## LaNbO3 in Pnma
r2SCAN results
modulus of rigidity (G): 59 GPa
elastic modulus: 160 GPa

## GeO2 (germania) in C2/m
r2SCAN results
modulus of rigidity (G): 42 GPa
elastic modulus: 112 GPa
experiment: GeO2 (amorphous, vitreous): Young's modulus 45 GPa (77 K); GeO2 (rutile structure, P42/mnm): shear modulus 150.8 GPa (298 K, isotropic average)

## CdZnSe2 in P-4m2
r2SCAN results
modulus of rigidity (G): 21 GPa
elastic modulus: 56 GPa

## Hf2V3FeC2 in P4mm
r2SCAN results
modulus of rigidity (G): 123 GPa
elastic modulus: 301 GPa

## La2Cu(SeO3)4 in P21/c
r²SCAN+U results
modulus of rigidity (G): 22 GPa
elastic modulus: 58 GPa

## KBe5Al4B11O28 in P2
r2SCAN results
modulus of rigidity (G): 150 GPa
elastic modulus: 361 GPa

## Li9Ca2AlNF13 in I4/mmm
r2SCAN results
modulus of rigidity (G): 56 GPa
elastic modulus: 139 GPa

## Na2HgTe2 in I-42d
r²SCAN+rVV10 results
modulus of rigidity (G): 11 GPa
elastic modulus: 29 GPa

## Mn3RuSi in P4/nmm
r2SCAN results
modulus of rigidity (G): 78 GPa
elastic modulus: 190 GPa

## HgZnAs4 in P41
r²SCAN+rVV10 results
modulus of rigidity (G): 28 GPa
elastic modulus: 73 GPa

## wurtzite mercury selenide in P63mc
r2SCAN results
modulus of rigidity (G): 13 GPa
elastic modulus: 37 GPa
experiment: HgSe (F-43m): shear modulus 14.8 GPa (isotropic average of measured elastic constants)

## MgMn2N2 in P42/nmc
r2SCAN results
modulus of rigidity (G): 45 GPa
elastic modulus: 120 GPa